DFT-HSE06 predicts that dicopper tin trisulfide (#9) has a theoretical least direct gap of 0.59 eV.
r2SCAN+U gives Mn3CoNa2O8 (#12) a volume of 11.4 Å³ per atom.
DFT-r2SCAN predicts that ThGeN3 (#14) has a magnetic moment of 0.00 μB per atom.
DFT-r2SCAN predicts that AgCs2F4 (#64) has a density of 5.02 g/cm³, an energy above competing phases of -8 meV/atom and a cohesive energy of 3.43 eV/atom.
r2SCAN+U gives Mn7Co3O16 (#6) a volume of 10.2 Å³ per atom.
r2SCAN+rVV10 gives Sn2NaRbO3 (#155) a density of 4.64 g/cm³ and a cohesive energy of 4.09 eV/atom.
DFT-r2SCAN gives cubic ruthenium ditelluride a volume of 22.2 Å³ per atom. Experiment gives it a volume of 21.75 Å³/atom (diffraction).
DFT-r2SCAN gives AgRbO (#139) a formation energy of -0.86 eV per atom.
DFT-HSE06 predicts that CaNaK3As2 (#115) has a theoretical least direct gap of 1.41 eV.
DFT-PBE gives ZrYN2Cl (#156) a theoretical band gap of 1.94 eV.
DFT-r2SCAN gives Ti2La2BaO7 (#139) (remark: the magnetic order is undecided) a largest atomic moment of 0.49 μB, a magnetisation of 0.00 T, a size of the spin polarisation at Fermi level of 0.0 % and a lead of parallel spins over the best other order of -1 meV per magnetic atom.
DFT-r2SCAN gives cubic perovskite OsKO3 a volume of 11.8 Å³ per atom.
DFT-r2SCAN predicts that CaLaFe2O6 (Pmn21) has a volume of 11.3 Å³ per atom. Experiment gives CaLaFe2O6 (P-1) a volume of 12.11 Å³/atom (diffraction).
r2SCAN+U gives VCrO3 (#155) a density of 5.04 g/cm³.
r2SCAN+rVV10 predicts that dicopper sulfide (#90) has a magnetic moment of 0.00 μB per atom.
r2SCAN+rVV10 gives OsSBr7 (Cm) a density of 4.75 g/cm³ and a cohesive energy of 2.57 eV/atom.
DFT-HSE06 gives ZnMgB4C4 (#10) a volume of 9.2 Å³ per atom.
r2SCANh gives CrK2S2 (#72) a band gap by r2SCANh of 1.91 eV and an excess of the least direct gap over the band gap by r2SCANh of 0.00 eV.
DFT-r2SCAN predicts that PdFe3Sm4O12 (#2) has a formation energy of -2.62 eV per atom.
DFT-r2SCAN gives TmPdZn (Pnma) a volume of 18.7 Å³ per atom.
DFT-r2SCAN predicts that Ca4Mn3O9 (Cm) has a formation energy of -2.67 eV per atom.
r2SCAN+rVV10 predicts that Sn2CsSe5 (#5) has a volume of 32.9 Å³ per atom.
r2SCAN+rVV10 predicts that LaNCl (#12) has a volume of 21.6 Å³ per atom.
DFT-PBE gives Cs2SiTe3 (#12) a theoretical least direct gap of 1.23 eV.